Ti$_8$Al$_2$CN$_3$O$_2$ (space group Cm) by HSE06 => theoretical band-gap energy 0.0 eV
Fr$_2$NaInF$_6$ (space group Fm$\bar{3}$m) by r²SCAN => theoretical band-gap energy 6.1 eV
Ga$_2$TeSe (space group Pnma), nanosheet, N = 2 layers by HISS+SOC => theoretical band-gap energy 2.1 eV; vs measured: GaTe0.5Se0.5 (alloy, monoclinic, C2/m): band gap 1.8 eV (nanostructure, photoluminescence)
Co$_3$Ni(11$\bar{2}$0) surface (space group R$\bar{3}$m), slab thickness = 6.1 Å by vdW-DF-C09 => theoretical band-gap energy 0.0 eV
MoP, thin film exposing the (110) face, roughly 8 angstroms thick by HSE12 => theoretical band-gap energy 0.0 eV
TlNiO$_3$(001) surface (space group Pnma), slab thickness = 7.8 Å by HSE06 (remark: doubtful) => theoretical band-gap energy 0.7 eV
HgZnS2 (space group Pmc21), (010) surface, 20.7 Å film by HSEsol => theoretical band-gap energy 1.7 eV
Sr$_2$MgZnBi$_4$ (space group I$\bar{4}$m2) by HISS (remark: doubtful: the k-points may have missed a band edge, or a crossing of bands) => theoretical band-gap energy 0.2 eV
CsRbSe$_6$ (space group P1) by HSEsol => theoretical band-gap energy 1.9 eV
K$_3$BiO$_4$(010) surface (space group P$\bar{1}$), slab thickness = 12.3 Å by HISS+SOC => theoretical band-gap energy 3.6 eV
MnFe3Co (space group Imm2), (100) surface, 3.6 Å film by r²SCAN => theoretical band-gap energy 0.0 eV
Hf$_5$CuZn$_4$ (space group P4/mmm) by HSEsol => theoretical band-gap energy 0.0 eV
LaCoGe$_2$(001) surface (space group Cmcm), slab thickness = 10.5 Å by PBEsol => theoretical band-gap energy 0.0 eV
Ru$_{16}$SiGe (space group C2/m) by PBEsol (remark: doubtful: it relaxed to a cell whose proportions differ from the given one's by over 8%) => theoretical band-gap energy 0.0 eV
Ga$_6$As$_3$P$_2$Sb (space group Cm) by SOGGA (remark: doubtful: the gap is so narrow that the bands may be crossed or inverted) => theoretical band-gap energy 0.1 eV
CoCu$_5$Al(100) surface (space group I4mm), slab thickness = 5.2 Å by r²SCAN => theoretical band-gap energy 0.0 eV
Ca2YAu3 (space group Cmmm) by HSE06 => theoretical band-gap energy 0.0 eV
Pt$_2$Pd$_7$(10$\bar{1}$0) surface (space group P$\bar{6}$2m), slab thickness = 13.1 Å by HISS => theoretical band-gap energy 0.0 eV
TaNb$_3$Ru$_4$(110) surface (space group P4/mmm), slab thickness = 4.3 Å by HSE06 => theoretical band-gap energy 0.0 eV
AgCu$_7$, thin film exposing the (100) face, roughly 7 angstroms thick by PBEsol => theoretical band-gap energy 0.0 eV
Sr$_2$Sn$_2$Bi (space group Cmmm) by HSE06 => theoretical band-gap energy 0.0 eV
Rh$_2$In$_2$Sn(10$\bar{1}$0) surface (space group P$\bar{3}$m1), slab thickness = 3.8 Å by HSE06 => theoretical band-gap energy 0.0 eV
HfZrBi (space group I4mm) by HSEsol+SOC => theoretical band-gap energy 0.0 eV
ScAu$_2$Zn$_2$Ga(11$\bar{2}$0) surface (space group P$\bar{3}$m1), slab thickness = 6.7 Å by HSE06 => theoretical band-gap energy 0.0 eV